First-principles data

PtSnV2Se8 (P3m1) | LDA | density of states within about 0.4 eV of the Fermi level: 0.532 states/eV per atom | spin polarisation near the Fermi level: 60.42 % | largest spin moment on one atom: 1.211 μB
hexagonal lanthanum zinc silicide LaZn3Si2 (P6/mmm), initialized in the P6/mmm phase | SCAN | density of states within about 0.4 eV of the Fermi level: 0.420 states/eV per atom
tetragonal Fe (I4/mmm), -1.5% (001) biaxial strain | r²SCAN | density of states within about 0.4 eV of the Fermi level: 1.012 states/eV per atom | largest spin moment on one atom: 2.357 μB | energy relative to the unstrained cell: 3.004 meV/atom | mean in-plane stress, positive in tension: -4.298 GPa [expt.: unstrained Fe (γ (fcc), Fm-3m): ordered moment 0.7 μB (for Fe, approximate, metastable γ-Fe at low temperature)]
orthorhombic hafnium vanadium oxide HfV3O8 (Immm), under 3 GPa | PBE | density of states within about 0.4 eV of the Fermi level: 0.474 states/eV per atom | spin polarisation near the Fermi level: 94.52 %
orthorhombic indium copper oxide InCu3O2 (Cmme) | r²SCAN | density of states within about 0.4 eV of the Fermi level: 0.200 states/eV per atom
tetragonal hafnium zirconium niobium oxide HfZr2NbO8 (P-4m2) | PBE (remark: doubtful) | density of states within about 0.4 eV of the Fermi level: 0.255 states/eV per atom
Zr6C5N (C2/m), on the lattice of Ti6C5N | LDA | density of states within about 0.4 eV of the Fermi level: 0.181 states/eV per atom
hexagonal Hf-Mn-Sn compound HfMn6Sn6 (P6/mmm), ferromagnetic | MS2 | density of states within about 0.4 eV of the Fermi level: 0.458 states/eV per atom | spin polarisation near the Fermi level: -18.13 % | largest spin moment on one atom: 2.465 μB [expt.: HfMn6Sn6 (P6/mmm): ordered moment 2.18 μB (powder, for Mn, 2 K, neutron diffraction)]
monoclinic nickel germanide Ni5Ge3 (C2/c), -1% (100) biaxial strain | PBE | density of states within about 0.4 eV of the Fermi level: 0.568 states/eV per atom | energy relative to the unstrained cell: 1.726 meV/atom | mean in-plane stress, positive in tension: -2.293 GPa
monoclinic titanium tin selenide TiSn3Se8 (P2/m) | revTPSS | density of states within about 0.4 eV of the Fermi level: 0.295 states/eV per atom
Ta10Ge3Si3 (Fmm2) | r²SCAN | density of states within about 0.4 eV of the Fermi level: 0.343 states/eV per atom
monoclinic vanadium niobium tantalum oxide VNb2TaO8 (P2/m), (100) in-plane biaxial strain of -1.5%, no out-of-plane cell relaxation | PBE (remark: doubtful) | density of states within about 0.4 eV of the Fermi level: 0.446 states/eV per atom | largest spin moment on one atom: 1.466 μB | energy relative to the unstrained cell: 7.580 meV/atom | mean in-plane stress, positive in tension: -6.557 GPa
orthorhombic lanthanum manganese iron silicide La4Mn3FeSi4 (Pmm2), -3% (001) biaxial strain | LAK (remark: doubtful) | density of states within about 0.4 eV of the Fermi level: 0.561 states/eV per atom | spin polarisation near the Fermi level: -34.49 % | largest spin moment on one atom: 2.957 μB
tetragonal Co-Fe-Pt compound CoFePt6 (I4/mmm) | PBEsol | density of states within about 0.4 eV of the Fermi level: 1.201 states/eV per atom | largest spin moment on one atom: 3.170 μB
WMo3STe7 (Pm), +2.25% shear strain between [010] and [001] | optB88-vdW | density of states within about 0.4 eV of the Fermi level: 0.338 states/eV per atom | energy relative to the unstrained cell: 0.640 meV/atom | shear stress: 0.340 GPa
tetragonal Nb8Ni2SbSi (P422) | PBEsol | density of states within about 0.4 eV of the Fermi level: 0.880 states/eV per atom